{"formula": "Ge₁₁C", "sg": "P3m1", "xc": "PBEsol", "volume [Å³/atom]": 21.2}
{"formula": "TiSiO4", "sg": "P-3m1", "xc": "MACE-MPA-0 (machine-learned potential)", "elastic constant C44 [GPa]": 18.07, "Poisson's ratio (Hill average)": 0.386, "longitudinal speed of sound in a polycrystal [km/s]": 8.817, "transverse speed of sound in a polycrystal [km/s]": 3.800, "elastic Debye temperature [K]": 466.4}
{"formula": "Cs4V2S5", "sg": "Cm", "case": "-1.6% biaxial strain in the (010) plane", "xc": "PBEsol", "magnetic moment [μB/atom]": 0.36}
{"formula": "HgPbF₆ (mercury lead fluoride)", "sg": "P4/mmm", "case": "at the lattice parameters of HgGeF₆", "xc": "r²SCAN+D3(BJ)", "density of states within about 0.2 eV of the Fermi level [states/eV per atom]": 0.106}
{"formula": "ordered CdS₀.₅Se₀.₅", "sg": "R3m", "xc": "CHGNet 0.3.0+D3(BJ) (machine-learned potential)", "volume [Å³/atom]": 26.9}
{"formula": "Li₂BiNbO₆ (lithium bismuth niobium oxide)", "sg": "R3̄", "xc": "PBE0@PBE", "calculated band gap [eV]": 3.39}
{"formula": "rutile ZnF₂", "case": "(001) plane strained biaxially by +1.6%", "xc": "PET-OMAD-S (machine-learned potential)", "lowest optical phonon at the zone centre (negative if imaginary) [cm⁻¹]": -27.84}
{"formula": "rutile-type CoF₂", "experiment": "ordered moment 2.57 μB (for Co, at a low temperature)", "xc": "PBEsol", "remark": "not the ground state; doubtful: the run may have ended in a false, metastable or unconverged electronic or spin state", "largest spin moment on one atom [μB]": 2.549}
{"formula": "CdCl₂ (cadmium chloride)", "sg": "R3̄m", "case": "(0001) plane strained biaxially by +1%", "xc": "PBE+D3(BJ)", "electron effective mass [m_e]": 0.38}
{"formula": "B2 NiAl", "case": "+2% [111] uniaxial strain, lateral dimensions fixed", "xc": "PBE", "lowest optical phonon at the zone centre (negative if imaginary) [cm⁻¹]": 261.4}
{"formula": "MgPbSSe", "sg": "R3m", "xc": "PET-OMAD-S (machine-learned potential)", "shear modulus (Hill average) [GPa]": 30.88, "Young's modulus (Hill average) [GPa]": 78.80, "elastic constant C11 [GPa]": 92.82, "elastic constant C12 [GPa]": 36.61, "elastic constant C13 [GPa]": 42.48, "elastic constant C33 [GPa]": 99.48}
{"formula": "ordered Mg₀.₄Zn₀.₆O", "sg": "Imm2", "case": "uniaxially strained by +1% along [100]", "experiment": "Mg0.4Zn0.6O (alloy, wurtzite, P63mc): optical gap 4.35 eV (film, 298 K, direct-gap plot, excitonic edge, barrier layer, optical transmittance)", "xc": "PBE+D3(BJ)", "calculated smallest direct gap [eV]": 1.647}
{"formula": "SrTiO₃ (strontium titanium oxide)", "sg": "Imma", "experiment": "SrTiO3 (Pm-3m): volume 11.91 Å³/atom (diffraction)", "xc": "PBE", "volume [Å³/atom]": 12.2}
{"formula": "cubic BaZrO₃", "sg": "Pm3̄m", "case": "P = 4.5 GPa", "experiment": "BaZrO3 (Pm-3m) at ambient pressure: volume 14.73 Å³/atom (diffraction)", "xc": "LDA", "volume [Å³/atom]": 14.0}
{"formula": "Na2S", "sg": "P63/mmc", "xc": "LDA", "electron effective mass [m_e]": 0.22}
{"formula": "Ga2AlP3", "sg": "P3m1", "case": "on the lattice of Ga2AlAs3", "xc": "GLLB-SC", "hole mass (harmonic mean over directions) [m_e]": 0.239}